Computed values

| Formula | Space group | observed | Functional | Result |
|---|---|---|---|---|
| La2Ni2O5 | C2/c | - | r2SCAN+U | bulk modulus 136 GPa |
| zirconium digermanide | Cmcm | volume 17.78 Å³/atom (diffraction) | r²SCAN | volume per atom 18.3 Å3/atom |